Calculated properties

With GGA-PBEsol, we obtain for BeHgGeSe₄ [I-4] a Debye temperature (elastic) of 225.4 K.

With SG4, we obtain for ilmenite-type ZnTiO₃ [R-3] (+1.2% biaxial strain in the (0001) plane) a min. optical phonon freq. at Γ (imag. as negative) of 132.1 1/cm, an average high-frequency dielectric constant of 5.916, a direction-averaged n(0) of 2.432 and a double refraction (ne − no) of -0.265.

Calculations on Hf₂Nb₂N₃ [Imm2] with AM05 yield an average volume per atom of 12.4 Å³ per atom.

Calculations on Cr₃WSi₈ [C222] with SevenNet-l3i5 (machine-learned potential) yield a Debye temperature (elastic) of 496.1 K.

Calculations on LiGaH [R-3m] with WC yield a formation energy per atom of -0.24 eV/atom.

With HSE, we obtain for ordered GeS₀.₅Te₀.₅ [Cm] (+1% biaxial strain in the (001) plane, other dimensions held) a calculated Eg^dir of 1.166 eV, a strain energy of 1.184 meV/atom and an average in-plane normal stress (+ tensile, − compressive) of 0.753 GPa.

Calculations on PtAlSn [F-43m] with GGA-PBEsol yield a mixing enthalpy with respect to Fm-3m PtSn₂ and Fm-3m PtAl₂ of 10.37 meV/atom.

As measured, ScGa2 (Imma) has a volume of 18.06 Å³/atom (diffraction). With r²SCAN, we obtain for ScGa2 [P6/mmm] an average volume per atom of 17.5 Å³ per atom.

Calculations on In₂AlP₂As [P-3m1] (on the lattice of In2AlP2Sb) with MS0 yield a near-Fermi-level density of states (DOS, window half-width ≈ 0.2 eV) of 0.435 states/eV per atom.

With GGA-PBEsol, we obtain for Sc₂Zr₂Au [I4/mmm] a bulk elastic modulus of 91 GPa.

With LDA, we obtain for Hf₂ZrWN₄ [P3m1] (remark: doubtful: it includes the strain energy of another functional's geometry) a formation energy per atom of -1.88 eV/atom.

Calculations on IrPtAl₄ [C2/m] with HSE yield an average volume per atom of 14.2 Å³ per atom.

Calculations on cubic TiC with HSE03 yield a near-Fermi-level density of states (DOS, window half-width ≈ 0.2 eV) of 0.104 states/eV per atom.

With GGA-PBEsol, we obtain for ordered Hf₀.₅Zr₀.₅RuSb [P-4m2] (-1.2% uniaxial strain along [110]) (remark: without LO-TO splitting) a highest Γ-point phonon frequency of 204 1/cm.

With GGA-PBEsol, we obtain for AgCuZnGeSe₄ [I-4] a Voigt–Reuss–Hill shear modulus of 22.95 GPa, a polycrystalline Young's modulus (Hill) of 61.56 GPa, an elastic constant C11 of 83.48 GPa, an elastic constant C12 of 54.34 GPa, an elastic constant C13 of 55.25 GPa and an elastic constant C33 of 84.18 GPa.

Calculations on chalcopyrite ZnGeP₂ [I-42d] (+2.25% shear strain between [100] and [001]) with GGA-PBEsol yield a min. optical phonon freq. at Γ (imag. as negative) of 92.97 1/cm.

Calculations on BaGe₂Br₆ [C2/m] with EV93 (remark: doubtful) yield a directionally averaged hole effective mass (harmonic mean) of 1.518 m₀.

Calculations on KPN₂ [Fd-3m] with PET-MAD-S 1.6 (machine-learned potential) yield a formation energy per atom of -0.72 eV/atom.

Calculations on Ti₂VMo₂ [R-3m] with r2SCAN+SOC yield a near-Fermi-level density of states (DOS, window half-width ≈ 0.2 eV) of 1.229 states/eV per atom.

With optB86b-vdW, we obtain for MoPt₂Au₂ [P-3m1] (+2% uniaxial strain along [1-100]) a near-Fermi-level density of states (DOS, window half-width ≈ 0.2 eV) of 0.864 states/eV per atom.

Calculations on Ti₃Mn₂Fe [P4/mmm] (+3% biaxial strain in the (001) plane) with GGA-PBEsol yield a min. optical phonon freq. at Γ (imag. as negative) of 98.50 1/cm.

With WC, we obtain for CuGeAsTe [R3m] a calculated bandgap of 0.00 eV.

Calculations on Nb4WC2N3 [P-6m2] with HSEsol yield an average volume per atom of 10.5 Å³ per atom.

Calculations on Al₆P₅As [P-4m2] with GFN1-xTB (tight binding) yield a min. optical phonon freq. at Γ (imag. as negative) of 65.66 1/cm.